Simulation summary

We ran MACE-MPA-0 (machine-learned potential) on HfReIr2Co2Al2 (#115) and found that its volume is 14 Å³ per atom. Experiment gives C6H4BrNO (P21) at ambient pressure a volume of 11.84 Å³/atom (100 K, diffraction). We ran rVV10 on C6H4BrNO (#4) (at 4 GPa) and found that its volume is 10 Å³ per atom.